DFT results

Q: What does r2SCAN, from the Fermi surface give for BaHf4Se8 (space group R-3m)?
A: The mean free-carrier plasma frequency ωpl is 2.80 eV.

Task: estimate the r2SCAN+rVV10, from the Fermi surface result for Sr3In4Pb (space group Cmcm).
Answer: mean free-carrier plasma frequency ωpl 1.84 eV

Q: What does r2SCAN, from the Fermi surface give for C15 TiCr2?
A: The mean free-carrier plasma frequency ωpl is 4.27 eV.

Q: What does r2SCAN+rVV10, from the Fermi surface give for Pt2B (space group P6_3/mmc)?
A: The mean free-carrier plasma frequency ωpl is 6.07 eV.

Q: What does r2SCAN+rVV10, from the Fermi surface give for Lu4ReTe2 (space group R-3m)?
A: The mean free-carrier plasma frequency ωpl is 2.60 eV.

Q: What does r2SCAN, from the Fermi surface give for MgIrP (space group Pmc21)?
A: The mean free-carrier plasma frequency ωpl is 3.67 eV.

Q: What does r2SCAN+rVV10, from the Fermi surface give for K3Au4Zn5 (space group R3m)?
A: The mean free-carrier plasma frequency ωpl is 3.99 eV.

Task: estimate the r2SCAN+rVV10, from the Fermi surface result for LiRuAs (space group P4/nmm).
Answer: mean free-carrier plasma frequency ωpl 3.19 eV

Q: What does r2SCAN, from the Fermi surface give for Ba6AgInN2 (space group P-6m2)?
A: The mean free-carrier plasma frequency ωpl is 1.98 eV.

Q: What does r2SCAN, from the Fermi surface give for ZrCuSi2 (space group P4/nmm)?
A: The mean free-carrier plasma frequency ωpl is 4.22 eV.

Task: estimate the r2SCAN+rVV10, from the Fermi surface result for 1T-iridium ditelluride.
Answer: mean free-carrier plasma frequency ωpl 5.02 eV
In the lab, it shows a plasma energy of 4.84 eV (single crystal, in the basal plane, 300 K, reflectance).

Q: What does r2SCAN, from the Fermi surface give for SrNiIn4 (space group Cmcm)?
A: The mean free-carrier plasma frequency ωpl is 4.90 eV.

Q: What does r2SCAN, from the Fermi surface give for YRhSi2 (space group Immm)?
A: The mean free-carrier plasma frequency ωpl is 3.26 eV.

Task: estimate the r2SCAN, from the Fermi surface result for LaNi2Si2 (space group I4/mmm).
Answer: mean free-carrier plasma frequency ωpl 4.62 eV

Task: estimate the PBEsol, from the Fermi surface result for Zr5MoSb2 (space group I4/mcm).
Answer: mean free-carrier plasma frequency ωpl 2.64 eV

Q: What does r2SCAN, from the Fermi surface give for Ir2NbGa (space group I4/mmm)?
A: The mean free-carrier plasma frequency ωpl is 3.40 eV.

Q: What does r2SCAN, from the Fermi surface give for antiperovskite Ni3PdN?
A: The mean free-carrier plasma frequency ωpl is 4.44 eV.

Q: What does r2SCAN+rVV10, from the Fermi surface give for Sc2ZrReC4 (space group Immm)?
A: The mean free-carrier plasma frequency ωpl is 3.74 eV.

Task: estimate the r2SCAN, from the Fermi surface result for Th3Cd2C (space group P4_132).
Answer: mean free-carrier plasma frequency ωpl 1.36 eV

Q: What does r2SCAN, from the Fermi surface give for Ag16O5 (space group P-42m)?
A: The mean free-carrier plasma frequency ωpl is 1.85 eV.

Task: estimate the r2SCAN, from the Fermi surface result for Zr4RhPd (space group I422).
Answer: mean free-carrier plasma frequency ωpl 3.14 eV

Task: estimate the r2SCAN, from the Fermi surface result for HfVGe (space group I4/mmm).
Answer: mean free-carrier plasma frequency ωpl 3.23 eV

Task: estimate the r2SCAN, from the Fermi surface result for YPd2Ga (space group Pnma).
Answer: mean free-carrier plasma frequency ωpl 3.51 eV

Task: estimate the r2SCAN, from the Fermi surface result for YGe3 (space group Cmcm).
Answer: mean free-carrier plasma frequency ωpl 5.18 eV